With MACE-MPA-0 (machine-learned potential), we obtain for Sc3Ga2Al3N8 (space group Pm) a formation energy of -1.25 eV per atom.

Experiment gives unstrained SrRuO3 (Pnma) a volume of 12.08 Å³/atom (diffraction). With DFT-PBE, we obtain for tetragonal monostrontium ruthenate (space group No. 140) (-1.6% (100) biaxial strain) a volume of 12.2 Å³ per atom.

In experiments on unstrained Al2Ti (Cmmm), the volume is 16.09 Å³/atom (diffraction). Calculations on h-Al2Ti (+1.5% (001) biaxial strain) with DFT (LDA) yield a volume of 15.4 Å³ per atom.

With DFT-PBE, we obtain for AlLa3O6 (space group No. 8) a computed smallest direct gap of 3.218 eV.

Calculations on Fe4Se3F5 (space group No. 63) with DFT-r2SCAN (remark: not the ground state; doubtful: it includes the strain energy of another functional's geometry) yield a formation energy of -1.39 eV per atom.

Calculations on B6N5As (space group Cm) with PBE+D3 yield a density of states within about 0.4 eV of the Fermi level of 0.114 states/eV per atom.

Calculations on ordered PdNiSi0.5Ge1.5 (space group No. 6) (+3.6% (001) biaxial strain) with TPSS yield a density of states within about 0.2 eV of the Fermi level of 0.295 states/eV per atom.

With PBE+U, we obtain for TiZnMnO4 (space group No. 91) a net magnetic moment of 0.00 μB per atom.

Calculations on ordered GaP0.25As0.5Sb0.25 (space group No. 25) with DFT-PBEsol yield a lowest optical phonon at the zone centre (negative if imaginary) of 55.34 cm⁻¹.

Calculations on GeZrN2 (space group No. 166) with optB88-vdW (remark: doubtful: the gap is so narrow that the bands may be inverted) yield a mean electron effective mass of 0.69 electron masses.

With RPBE+D3, we obtain for ordered AlP0.5As0.5 (space group No. 8) (remark: doubtful) a mean electron effective mass of 0.33 electron masses.

Calculations on ordered Hg0.5Zn0.5S (space group No. 186) (strained +2.25% in shear between [1-100] and [0001]) with Stillinger-Weber (force field) yield an energy relative to the unstrained cell of 0.810 meV/atom and a shear stress of 0.506 GPa.

Calculations on cadmium metastannate (space group No. 29) with DFT-PBEsol yield a formation energy of -1.43 eV per atom.

Measurements on Ge (Fd-3m) find a Knoop hardness of 750 kgf/mm² (25 g load, orientation-dependent), a longitudinal speed of sound of 5400 m/s, or 5.4 km/s and a transverse speed of sound of 3.1 km/s (293 K). Measurements on Ge (diamond, Fd-3m) find a Poisson's ratio of 0.26 (300 K) and a Debye temperature of 370 K (0 K). Calculations on hexagonal-diamond Ge (space group P63/mmc) with DFT-PBEsol (remark: doubtful) yield an elastic constant C44 of 36.71 GPa, a Poisson's ratio (Hill average) of 0.221, a Vickers hardness (empirical estimate) of 6.983 GPa, a longitudinal speed of sound in a polycrystal of 4.958 km/s, a transverse speed of sound in a polycrystal of 2.968 km/s and an elastic Debye temperature of 343.9 K.

In the lab, CdS (P63mc) shows a band gap of 2.42 eV (hexagonal). Calculations on wurtzite cadmium monosulfide with DFT-r2SCAN yield a computed band gap of 1.55 eV.

With optB88-vdW, we obtain for InB3N4 (space group No. 44) a formation energy of -0.19 eV per atom.